First-principles data

PBEsol gives La2Cu2AlInGa4 (Pmm2) a volume of 19.4 Å³ per atom.
PBEsol gives Os<sub>4</sub>CuV<sub>5</sub> (No. 123) (at the lattice parameters of V<sub>5</sub>CuFe<sub>4</sub>) a mean distance to the nearest neighbour of 2.465 Å and a mean distance from the Os site to its 13 nearest neighbours of 2.611 Å.
PBEsol gives boron arsenide (No. 136) a volume of 14.4 Å³ per atom. When BAs (F-43m) is measured, the volume is 13.63 Å³/atom (diffraction).
TASK predicts that GeSe2 (I-42d) (+1.6% biaxial strain in the (001) plane) has a mean electron mass of 0.85 electron masses.
PBEsol predicts that PtSrO<sub>3</sub> (No. 182) (remark: doubtful: the result may have an error that comes from the set-up or the analysis) has a mean electron mass of 1.58 electron masses.
PBEsol gives ScRbSSe (No. 160) (at the lattice parameters of KScSSe) an elastic constant C33 of 111.3 GPa, an elastic constant C44 of 42.23 GPa, a Poisson's ratio (Hill average) of 0.267, a longitudinal speed of sound in a polycrystal of 5.020 km/s, a transverse speed of sound in a polycrystal of 2.830 km/s and an elastic Debye temperature of 325.9 K.
r2SCAN predicts that the zirconium tantalum nickel germanide ZrTaNi<sub>2</sub>Ge<sub>4</sub> (P4mm, #99) has a lattice constant a of 3.721 Å, a lattice constant c of 8.904 Å, a density of 9.161 g/cm³, a mean distance to the nearest neighbour of 2.532 Å, a shortest distance from Ge to its first shell of neighbours of 2.357 Å and a longest distance from Ge to its first shell of neighbours of 2.866 Å.
r2SCAN predicts that Ga4C3 (R-3m) has an elastic constant C33 of 248.1 GPa, an elastic constant C44 of 95.61 GPa, a Poisson's ratio (Hill average) of 0.210, a longitudinal speed of sound in a polycrystal of 6.905 km/s, a transverse speed of sound in a polycrystal of 4.185 km/s and an elastic Debye temperature of 595.5 K.
LDA predicts that RuZrSi (No. 129) has a volume of 16.3 Å³ per atom. When RuZrSi (P-62m) is measured, the volume is 15.78 Å³/atom (diffraction).
MACE-MPA-0 (machine-learned potential) gives SnCdMg<sub>4</sub>S<sub>6</sub> (No. 10) a shear modulus (Hill average) of 33.95 GPa, a Young's modulus (Hill average) of 87.08 GPa, a Poisson's ratio (Hill average) of 0.282, a longitudinal speed of sound in a polycrystal of 5.516 km/s, a transverse speed of sound in a polycrystal of 3.037 km/s and an elastic Debye temperature of 373.9 K.
PBEsol gives MnScC<sub>2</sub> (No. 129) an energy of formation of -0.33 eV per atom.
optB86b-vdW gives Ni<sub>5</sub>Zn (No. 65) (+3% uniaxial deformation along [100]) a net moment of 0.32 μB per atom.